When a (0001)-oriented alpha-quartz beryllium difluoride surface in P3_121 (8.8 Å film) is calculated with r2SCAN (remark: doubtful), the mean distance to the closest neighbouring atom is 1.499 angstrom and the shortest nearest-neighbor distance is 1.401 angstrom.
When a (11-20)-oriented trigonal zinc tin nitride surface in P3m1 (3.4 Å film) is calculated with PBEsol, the mean distance to the closest neighbouring atom is 1.926 angstrom, the slab thickness d between the centres of the outermost atoms is 1.976 angstrom and the shortest nearest-neighbor distance is 1.907 angstrom.
We ran PBE on Cu substituting for Ni (site 1 of 3) in FeNi5O6 in C2/m (1 in 10) (remark: not the ground state) and found that its largest on-site spin moment is 3.601 μB.
When SnS2 (P-3m1) is measured, the electronic permittivity is 7.6 (in the basal plane) and the refractive index is 2.16 (at 589 nm, least principal value). We ran r2SCAN+D3(BJ)-ATM on tetragonal stannic sulfide in P4_2/nmc and found that its mean clamped-ion dielectric constant is 5.710 and its mean long-wavelength refractive index is 2.390.
We ran r2SCAN+rVV10 on the (11-20) surface of InCu2Sb in P-6m2 (12.6 Å film) and found that its work function Φ is 4.51 eV.
We ran vdW-DF-cx on a two-dimensional structure of monoclinic titanium tin selenide (TiSnSe4) in C2/m (1 layer) (remark: doubtful: it includes the strain energy of another functional's geometry) and found that its enthalpy of formation is -0.62 eV atom⁻¹.
We ran PBE on Si substituting for Al (6-fold site) in δ-Al3Ni2 (1 in 18) and found that its DOS near EF (about ±0.4 eV) is 0.272 states/eV per atom.
We ran PET-MAD-S 1.6 (machine-learned potential) on TaTi3Si4 in Pmmm and found that its incompressibility is 139 GPa.
When Ga substituting for Al (next to 8 Al, 1 Nb and 3 Ti) in monoclinic Ti-Nb-Al compound TiNbAl6 in C2/m (1 in 18) is calculated with PET-OMat-S (machine-learned potential), the substitution energy is 0.11 eV.
When a (0 1 0)-oriented orthorhombic ordered W0.6Mo0.4 surface in Fmmm (4.5 Å film) is calculated with PBEsol, the work function Φ is 4.35 eV.
We ran PBEsol on orthorhombic Ni-Cu-Ag compound Ni2Cu3Ag in Amm2 and found that its volume is 11.9 Å³ per atom.
When orthorhombic ordered Si2.5Ge0.5C2 in Imm2 is calculated with TPSS, the DOS near EF (about ±0.4 eV) is 0.085 states/eV per atom.
We ran PBEsol on a (0 0 1)-oriented monoclinic Co-Ni compound CoNi4 surface in C2/m (5.2 Å film) and found that its calculated band gap Eg is 0.00 eV.
When ellisite (Tl3AsS3) is calculated with PBE (remark: doubtful: it includes the strain energy of another functional's geometry), the enthalpy of formation is -0.31 eV atom⁻¹.
We ran PBE on the (010) surface of KYC4 in C2/m (5.8 Å film) and found that its E_vac − E_CBM is 3.12 eV.
We ran LDA on a two-dimensional structure of monoclinic NbSnS2Se2 in Cm (2 layers) and found that its work function Φ is 5.78 eV.
When Mn substituting for Mo (site 1 of 2) in MoN in P63/mmc (under -0.8% of biaxial strain in the (0001) plane, 1 in 16) is calculated with PET-OMat-S (machine-learned potential), the substitution energy is 0.35 eV.
We ran PBEsol on a (1 1 0)-oriented Heusler FeCo2Ge surface (4.0 Å film) (remark: doubtful) and found that its DOS near EF (about ±0.2 eV) is 0.887 states/eV per atom.
We ran r2SCAN on a (11-20)-oriented rhombohedral TlBiSeTe surface in R3m (6.6 Å film) and found that its IP is 4.49 eV.
When a neutral As vacancy (site 2 of 2) in TiP-type ZrAs in P63/mmc (32-atom cell, As-rich) is calculated with LDA (remark: doubtful: it includes the strain energy of another functional's geometry), the defect formation energy is 4.04 eV.
When neutral interstitial H in monoclinic ordered Hf0.5Ti0.5O2 in C2/m (36-atom cell) is calculated with PBEsol, the largest displacement of a host atom is 0.377 angstrom.
When a (1 1 0)-oriented cubic Mg-Au-Cd compound Mg2AuCd surface in Fm-3m (7.1 Å film) is calculated with WC, the calculated band gap Eg is 0.00 eV.
We ran PET-OMat-S (machine-learned potential) on a (11-20)-oriented rhombohedral ordered AlP0.5As0.5 surface in R3m (6.0 Å film) and found that its γ_surf is 0.82 J m-2.
When trigonal ordered Cd0.5Zn0.5S0.5Se0.5 in P3m1 is calculated with MACE-MPA-0 (machine-learned potential), the volume is 25.0 Å³ per atom.
When a sheet of Sb2SeTe2 in R3m (2 layers) is calculated with PET-OMAD-S+D3(BJ) (machine-learned potential), the energy of cleavage is 0.83 J m-2.
We ran LDA on a (11-20)-oriented rhombohedral cadmium silicon diarsenide surface in R3m (4.2 Å film) and found that its IP is 5.46 eV.
When Se substituting for P (next to 4 Al) in tetragonal ordered Ga0.2Al0.8P in I-4 (20% Se) is calculated with PBE, the length of lattice vector a is 8.760 angstrom, the lattice parameter c is 5.542 angstrom, the ⟨d⟩ from the doped site to its 4 NNs is 2.542 angstrom and the volumetric strain based on volume per atom is 1.914 %.
When a (1 1 0)-oriented surface of orthorhombic iron nickel boride (Fe3NiB2) in Fmm2 (7.2 Å film) is calculated with PBEsol, the mean distance to the closest neighbouring atom is 2.028 angstrom, the slab thickness d between the centres of the outermost atoms is 6.358 angstrom and the shortest nearest-neighbor distance is 1.904 angstrom.
We ran LAK on a film, in (010) orientation, of indium aluminum phosphide (InAl2P3) (about 12 Å thick ({110} on the underlying cubic axes)) and found that its IP is 5.95 eV.
We ran PBE on a (1 0 0)-oriented monoclinic GaAlO3 surface in C2/m (5.8 Å film) and found that its IP is 6.84 eV.
When trigonal SnSi2CGe2 in P3m1 is calculated with PBEsol, the length of lattice vector a is 3.798 angstrom, the lattice parameter c is 9.349 angstrom, the ρ_calc is 4.723 g/cm^3, the mean distance to the closest neighbouring atom is 2.193 angstrom and the shortest nearest-neighbor distance is 1.896 angstrom.
When orthorhombic titanium vanadium germanide (TiVGe4) in F222 is calculated with PBEsol, the length of lattice vector a is 4.900 angstrom, the cell parameter along the b axis is 8.413 angstrom, the lattice parameter c is 8.643 angstrom, the ρ_calc is 7.259 g/cm^3, the mean distance to the closest neighbouring atom is 2.580 angstrom and the shortest nearest-neighbor distance is 2.578 angstrom.